Q: What does r2SCAN give for Gd3InMo6O24 [P1]?
A: The rigidity modulus is 32 GPa and the Young's modulus is 82 GPa.

Q: What does r2SCAN give for Bi2ZnBa [I4/mmm]?
A: The crystallographic density Dx is 7.96 g/cc, the energy relative to competing phases is 1 meV atom⁻¹, the E_coh is 2.63 eV/atom and the electronic DOS g(EF) is 0.15 per eV per atom.
Experiment gives Bi2ZnBa (I4/mmm) a density of 7.98 g/cm³ (SrZnBi2 type, single crystal, X-ray density, X-ray diffraction).

Task: estimate the r2SCAN result for Al7Cu24Pd [Imm2].
Answer: rigidity modulus 55 GPa and Young's modulus 147 GPa

Q: What does r2SCAN give for IrNiSr2O6 [I4/m]?
A: The crystallographic density Dx is 7.18 g/cc, the energy relative to competing phases is -33 meV atom⁻¹ and the E_coh is 5.16 eV/atom.

Task: estimate the r2SCAN+U result for ordered Sr0.0625Ca0.9375CuO2 [I4/mmm].
Answer: formation energy per atom -2.04 eV/atom

Q: What does r2SCAN+rVV10 give for the (100) surface of Ba2ZrO3 [Immm]?
A: The work function Φ is 2.63 eV.

Q: What does r2SCAN+rVV10 give for Zr5Sb3Se [P63/mcm]?
A: The crystallographic density Dx is 7.79 g/cc, the energy relative to competing phases is 29 meV atom⁻¹, the E_coh is 5.55 eV/atom and the electronic DOS g(EF) is 0.61 per eV per atom.

Task: estimate the r2SCAN+rVV10 result for La5Ge3N (100) [Pnma].
Answer: work function Φ 2.75 eV

Q: What does r2SCAN+U give for V7O13 [P-1]?
A: The rigidity modulus is 94 GPa and the Young's modulus is 245 GPa.

Q: What does r2SCAN give for the (203) surface of CuAg5 [P4/mmm]?
A: The surface energy per unit area is 1.08 J/m².

Task: estimate the HSE06 result for V7Ga8ZnO24 [P-3m1].
Answer: average volume per atom 10.3 Å3/atom

Task: estimate the BEEF-vdW, on RPBE's structures result for the (210) surface of TaIrSi [Pnma].
Answer: CO adsorption energy (BEEF-vdW) -1.71 eV

Q: What does r2SCAN give for 1T-titanium ditelluride [P-3m1]?
A: The crystallographic density Dx is 5.82 g/cc, the energy relative to competing phases is -36 meV atom⁻¹, the E_coh is 3.90 eV/atom and the electronic DOS g(EF) is 0.39 per eV per atom.
In the lab, it shows a density of 6.34 g/cm³ (hexagonal) and a cohesive energy of 3.84 eV per atom (heats of formation).

Task: estimate the r2SCAN result for Cr2VSi6 (100) [C222].
Answer: surface energy per unit area 2.02 J/m²

Q: What does derived from a search for surface states (r2SCAN) give for karrooite (magnesium dititanate) [Cmcm] (remark: may differ on a face or cut of like energy)?
A: The surface band gap as a percentage of the bulk gap at the semi-local level is 90 %.

Task: estimate the r2SCAN+rVV10 result for Ni4Sr3As4 [Immm].
Answer: rigidity modulus 43 GPa and Young's modulus 110 GPa

Task: estimate the r2SCAN+rVV10 result for HoCoGa3Ge [I4/mmm] (remark: 4f moments left out; the magnetic order is undecided).
Answer: maximum local magnetic moment 0.89 μ_B, volume magnetization μ0M 0.08 T, absolute spin polarisation at the Fermi level 1 % and E(lowest non-FM order) − E(FM) 0.0 meV per magnetic atom

Task: estimate the r2SCAN result for 6H-IrSrO3.
Answer: calculated energy band gap 0.00 eV
In the lab, IrSrO3 (Pnma) shows a band gap of 0 eV (a metal, no gap).

Task: estimate the r2SCAN+rVV10 result for InSbTe2 [R3m].
Answer: bulk modulus 25 GPa

Task: estimate the the study of adsorption in BEEF-vdW (on RPBE's structures) result for CrB-type niobium monoboride (010).
Answer: standard deviation of the hydrogen adsorption energy over the BEEF-vdW ensemble 0.09 eV, Bayesian error estimate for the CO adsorption energy (BEEF-vdW) 0.28 eV and BEEF-vdW ensemble spread of the difference between the H* and CO* binding energies 0.28 eV

Q: What does r2SCAN give for orthorhombic yttrium tungstate [Pbcn]?
A: The average volume per atom is 21.1 Å3/atom.

Task: estimate the the study of a defect in DD-RSH-CAM (with r2SCAN's lattice and size correction) result for interstitial silicon (Si_i) in ordered Ge0.125Si0.875 [P-43m].
Answer: donor ionisation energy EC − ED calculated with DD-RSH-CAM 0.34 eV and min(ET − EV, EC − ET) for the deepest defect level in DD-RSH-CAM 0.34 eV

Q: What does r2SCAN give for BiCa2 [I4/mmm]?
A: The bulk modulus is 34 GPa.

Task: estimate the r2SCAN+U result for Mn8CoCa8Si7O32 [Cm] (remark: the magnetic order is undecided).
Answer: maximum local magnetic moment 4.27 μ_B, volume magnetization μ0M 0.24 T and E(lowest non-FM order) − E(FM) -45 meV per magnetic atom